* Sn<sub>3</sub>SiO<sub>8</sub> (P2/m): r2SCAN meta-GGA atomic volume 11 A^3/atom
* In<sub>3</sub>B<sub>3</sub>N<sub>5</sub>P (P3m1): r²SCAN+rVV10 atomic volume 11 A^3/atom
* VSSe, 2D sheet: DFT (PBEsol) (remark: doubtful) work function 5.0 eV
* lithium ferrophosphate (Fdd2): DFT (PBEsol) maximum spin magnetic moment on a single atom 3.566 Bohr magnetons, total-energy difference E − E_Pnma 48.93 meV/atom; vs expt.: LiFePO4 (olivine, orthorhombic, Pnma): ordered moment = 4.09 μB (for Fe, quoted from earlier work)
* GeSi<sub>2</sub>O<sub>6</sub> (C222), +1% uniaxial strain along [100]: optB88-vdW energy relative to the unstrained structure 0.495 meV/atom, axial stress under uniaxial loading (tensile positive) 1.109 GPa
* PtNiCu2Al4 (Pmmm): PET-OMat-S (machine-learned potential) formation enthalpy -0.5 eV/atom
* lead hafnium tin oxide Pb<sub>2</sub>HfSnO<sub>6</sub> (Pmm2): MACE-MPA-0 (machine-learned potential) wavenumber of the lowest-lying optical phonon at the Brillouin zone centre (negative if imaginary) -62.03 cm^-1
* La<sub>4</sub>O<sub>4</sub>SSe (P2/m): SevenNet-0 (machine-learned potential) atomic volume 20 A^3/atom
* orthorhombic tridymite (silicon dioxide) (C222<sub>1</sub>), +2% uniaxial strain along [010], other dimensions held: DFT-LDA energy relative to the unstrained structure 1.409 meV/atom, axial stress under uniaxial loading (tensile positive) 1.737 GPa
* Mg<sub>6</sub>As<sub>3</sub>Bi (R-3m), -0.75% biaxial strain in the (0001) plane: DFT (PBEsol) atomic volume 25 A^3/atom
* Cu2NiF4 (Imma): PBE+U atomic volume 13 A^3/atom
* wurtzite aluminium nitride: revPBE+D3(BJ) theoretical E<sub>g</sub>^dir 4.500 eV; vs expt.: band gap = 6.28 eV (wurtzite, 300 K)
* tetragonal perovskite lead titanium oxide: DFT (PBEsol) (remark: without LO-TO splitting) highest Γ-point phonon frequency 653 cm^-1; vs expt.: highest zone-centre phonon = 626.8 cm⁻¹ (tetragonal perovskite, ceramic, 300 K, unpolarised Raman)
* Sr3ScVO6 (C2/c): PBE+U formation enthalpy -3.2 eV/atom
* CuCo2AlO4 (C2/m), at 12 GPa: DFT-LDA atomic volume 9 A^3/atom
* scandium aluminum nitride ScAlN<sub>2</sub> (P4/mmm): PET-OMAD-S (machine-learned potential) shear modulus (VRH average) 173.7 GPa, Young's modulus (Voigt–Reuss–Hill average) 407.2 GPa, single-crystal elastic constant C11 475.1 GPa, single-crystal elastic constant C12 45.46 GPa, single-crystal elastic constant C13 110.7 GPa, single-crystal elastic constant C33 380.0 GPa
* barium strontium zirconium oxide BaSrZr<sub>2</sub>O<sub>6</sub> (Amm2): DFT (PBEsol) lattice constant a 8.317 Å, b lattice parameter 5.884 Å, length of lattice vector c 5.899 Å, theoretical density 5.791 g/cm³, average nearest-neighbor distance 2.211 Å
* ScGaN2 (P4/mmm): DFT (PBEsol) lattice constant a 3.086 Å, length of lattice vector c 4.398 Å, theoretical density 5.659 g/cm³, average nearest-neighbor distance 2.182 Å
* wurtzite zinc(II) selenide: DFT (PBEsol) (remark: doubtful) ε(0) 10; vs expt.: ZnSe (F-43m): static permittivity = 9.2 (300 K)
* Ba<sub>3</sub>Fe<sub>2</sub>O<sub>5</sub>Se (P4/mmm): MACE-MPA-0 (machine-learned potential) (remark: without LO-TO splitting) highest Γ-point phonon frequency 626 cm^-1
* lithium gallium aluminum oxide Li<sub>2</sub>GaAlO<sub>4</sub> (C2/m), +1.5% biaxial strain in the (010) plane: DFT (PBE) electron effective mass m* 0.45 m₀
* KAs4O6I (P6/mmm): SCAN harmonic mean of the directional hole effective masses 1.097 m₀
* InAlAsSb (P3m1): PET-MAD-S 1.6 (machine-learned potential) B<sub>0</sub> 53 GPa
* tungsten molybdenum oxide WMo<sub>3</sub>O<sub>12</sub>, 2D sheet, +2% biaxial strain in its plane: DFT (PBE) (remark: doubtful) electron affinity χ 6.7 eV
* Hg<sub>2</sub>SeTe (P-4m2), -4.5% uniaxial strain along [001]: DFT-LDA wavenumber of the lowest-lying optical phonon at the Brillouin zone centre (negative if imaginary) 15.43 cm^-1
* antifluorite dimagnesium stannide (Fm-3m): DFT (PBEsol) atomic volume 26 A^3/atom; vs expt.: volume = 25.73 Å³/atom (diffraction)
* tungsten dinitride (P-6m2), +1% uniaxial strain along [1-100]: r2SCAN meta-GGA atomic volume 10 A^3/atom; vs expt.: unstrained WN2 (R-3m): volume = 13.18 Å³/atom (diffraction)
* erbium gadolinium rhenium carbide ErGd<sub>4</sub>Re<sub>2</sub>C<sub>7</sub> (Cmmm): PBE+U lattice constant a 7.973 Å, b lattice parameter 14.79 Å, length of lattice vector c 3.460 Å
* H<sub>3</sub>AlO<sub>3</sub> (P2<sub>1</sub>2<sub>1</sub>2<sub>1</sub>), +2% biaxial strain in the (001) plane: DFT-LDA (remark: doubtful) harmonic mean of the directional hole effective masses 4.088 m₀
* La4TiCAs4 (P-6m2): PET-OMat-S (machine-learned potential) atomic volume 32 A^3/atom
* InB<sub>3</sub>N<sub>4</sub> (P3m1): RPBE electronic density of states near the Fermi level (within about 0.2 eV) 0.137 states/eV per atom
* B<sub>3</sub>Al<sub>3</sub>PSb<sub>5</sub> (P3m1): DFT (PBE) electronic density of states near the Fermi level (within about 0.4 eV) 0.096 states/eV per atom